Calculated properties

| compound | symmetry | system | method | volume [Å³ per atom] | experiment |
|---|---|---|---|---|---|
| monoclinic Tl₆AsSbO₆ | Cm, #8 | pressure: 3 GPa | DFT (PBE) | 20.1 | - |
| zinc blende ZnS | - | - | DFT (LDA) | 18.7 | volume 20.51 Å³/atom (diffraction) |